DFT results

We ran DFT (PBEsol) on orthorhombic W2CrO9 (Cmmm, no. 65) and found that its ΔHf is -1.9 eV atom⁻¹.
We ran DFT (PBEsol) on rhombohedral Al4Zr3C6 (R-3m, no. 166) and found that its average volume per atom is 12 Å³ per atom. In the lab, Al4Zr3C6 (R3m) shows a volume of 11.97 Å³/atom (diffraction).
We ran HSE06+D3(BJ) on trigonal SnSi2C3 (P3m1, no. 156) and found that its calculated direct band gap is 3.380 eV.
We ran r2SCAN+rVV10 on SiBr4 (P21/c) (+1.5% uniaxial strain along [001]) and found that its conduction-band effective mass is 0.68 m₀.